First-principles data

D022 Al3V | B3LYP | volume 14.7 A^3/atom
BaNd2ZnO5 [I4/mcm] | HSE06 | volume 14.7 A^3/atom [measured: volume 14.72 Å³/atom (diffraction)]
rock-salt RbBr [Fm-3m] | RPBE | volume 47.7 A^3/atom [measured: volume 40.65 Å³/atom (diffraction)]
orthorhombic PdSe2 | r2SCAN | volume 23.1 A^3/atom [measured: volume 21.20 Å³/atom (diffraction)]
Cs2Cd3Te4 [Ibam] | AM05 | volume 38.9 A^3/atom [measured: volume 37.08 Å³/atom (diffraction)]
chalcopyrite FeAgSe2 [I-42d, no. 122] | r2SCAN+D3 | volume 23.5 A^3/atom
Y2Mo4O15 [P21/c] | r2SCANh | volume 15.8 A^3/atom [measured: volume 15.79 Å³/atom (293 K, diffraction)]
rock-salt NaF | PBE0 | volume 12.4 A^3/atom [measured: volume 12.44 Å³/atom (303 K, diffraction)]